Calculated properties

InScSe3 (P3m1, trigonal) by PET-OMat-S+D3(BJ) (machine-learned potential) -> average volume per atom 26 A^3/atom
InNNd3 (Pm-3m, cubic) by PBEsol -> average volume per atom 23 A^3/atom [experiment: volume = 24.70 Å³/atom (diffraction)]